DFT results

Task: estimate the DFT-LDA result for aluminium arsenide (AlAs) (remark: without LO-TO splitting).
Answer: highest zone-center phonon 360 cm-1
Experimentally, AlAs (F-43m) has a highest zone-centre phonon of 363 cm⁻¹ (zinc blende, Raman).

Q: What does DFT (PBE) give for SnGeSe2 [R-3m] (-3% biaxial strain in the (11-20) plane)?
A: The lattice constant a is 4.063 Å, the lattice constant c is 19.73 Å, the density is 6.022 g/cm³, the mean distance to the nearest neighbour is 2.807 Å, the shortest distance from Ge to its first shell of neighbours is 2.772 Å and the longest distance from Ge to its first shell of neighbours is 2.850 Å.

Q: What does CHGNet 0.3.0+D3(BJ) (machine-learned potential) give for yttrium oxide chloride (YOCl) [P4/nmm, tetragonal]?
A: The volume is 16.8 Å³/atom.
Experimentally, YOCl (P4/nmm) has a volume of 16.75 Å³/atom (diffraction).

Task: estimate the PET-OMat-S (machine-learned potential) result for Na4Cd2CS2 [P4/mmm, tetragonal].
Answer: formation energy -0.08 eV/atom

Q: What does DFT (PBE) give for PtWO4 [P2/c, monoclinic]?
A: The mean distance from the Pt site to its 6 nearest neighbours is 2.199 Å.

Task: estimate the DFT (PBE) result for a 2D slab of TiVP2S6 (biaxially strained in plane by +1.6%) (remark: doubtful).
Answer: theoretical band gap 0.00 eV

Q: What does DFT (PBE) give for Ga3LuO6 [Cm, monoclinic]?
A: The density is 6.310 g/cm³, the mean distance to the nearest neighbour is 1.898 Å, the lattice constant a is 11.81 Å, the lattice constant b is 3.256 Å, the lattice constant c is 7.013 Å and the β of the conventional cell is 110.4 °.

Q: What does DFT (PBEsol) give for MnFePt6 [P4/mmm, tetragonal] ((100) biaxial strain, ε = +1.5%)?
A: The density of states at the Fermi level is 0.779 states/eV per atom and the largest spin moment on one atom is 3.753 μB.

Task: estimate the rev-vdW-DF2 result for Ge2Sn [I4/mmm, tetragonal].
Answer: density of states within about 0.2 eV of the Fermi level 0.538 states/eV per atom

Task: estimate the DFT (PBEsol) result for Nb3VSe6 [P6322, hexagonal].
Answer: density of states within about 0.4 eV of the Fermi level 0.213 states/eV per atom, spin polarisation near the Fermi level 61.56 % and largest spin moment on one atom 1.813 μB

Q: What does DFT (PBE) give for Zn2SeTe [P-6m2, hexagonal] (remark: doubtful)?
A: The formation energy is -0.25 eV/atom.

Task: estimate the hybrid DFT (HSE06) result for GaAl2PAs2 [Cm, monoclinic] ((001) biaxial strain, ε = -0.75%).
Answer: theoretical smallest direct gap 2.262 eV

Q: What does DFT-LDA give for ScGaN2 [R-3m, rhombohedral] (at the lattice parameters of ScInN2)?
A: The theoretical smallest direct gap is 1.938 eV.

Q: What does DFT (r2SCAN) give for Ti2VPt [Fm-3m]?
A: The elastic constant C12 is 113.8 GPa, the elastic constant C44 is 69.89 GPa, the largest spin moment on one atom is 1.553 μB, the Poisson's ratio (Hill average) is 0.309, the longitudinal speed of sound in a polycrystal is 5.259 km/s and the transverse speed of sound in a polycrystal is 2.766 km/s.

Q: What does MACE-MPA-0 (machine-learned potential) give for Y2TaNbO8 [C2, monoclinic] (-2.25% biaxial strain parallel to (100), zero out-of-plane strain)?
A: The energy relative to the unstrained cell is 14.14 meV/atom and the mean in-plane stress, positive in tension is -8.407 GPa.

Q: What does DFT (PBEsol) give for Hg2SSe [Cm, monoclinic]?
A: The density is 7.806 g/cm³, the mean distance to the nearest neighbour is 2.580 Å, the lattice constant a is 15.72 Å, the lattice constant b is 4.253 Å, the lattice constant c is 7.373 Å and the β of the conventional cell is 117.9 °.

Task: estimate the HSE06@PBE result for a 2D slab of MgCdCl4.
Answer: electron affinity 3.09 eV

Q: What does DFT (PBE) give for SbAlPAs [Pmm2, orthorhombic]?
A: The formation energy is 0.01 eV/atom.

Task: estimate the DFT (PBE) result for Cd2B2O5 [P-1].
Answer: volume 12.3 Å³/atom
When it is measured, the volume is 11.68 Å³/atom (293 K, diffraction).

Q: What does DFT (PBE) give for Ni2RhAl3 [P4/mmm, tetragonal]?
A: The lowest optical phonon at the zone centre (negative if imaginary) is 122.7 cm⁻¹.

Task: estimate the DFT (PBE) result for Cu2InAlO4 [P-3m1, trigonal].
Answer: lattice constant a 3.104 Å, lattice constant c 11.65 Å, density 5.689 g/cm³ and mean distance to the nearest neighbour 1.917 Å

Task: estimate the PET-OMat-S (machine-learned potential) result for zinc-blende CdTe [F-43m].
Answer: volume 36.4 Å³/atom
When it is measured, the volume is 34.01 Å³/atom (diffraction).

Task: estimate the MACE-MPA-0 (machine-learned potential) result for NaLaPb2O6 [P4/mmm, tetragonal].
Answer: bulk modulus 120 GPa

Q: What does DFT-LDA give for AlB5N6 [Cm, monoclinic] (at 4 GPa)?
A: The longest distance from N to its first shell of neighbours is 1.810 Å and the change in volume is -1.115 %.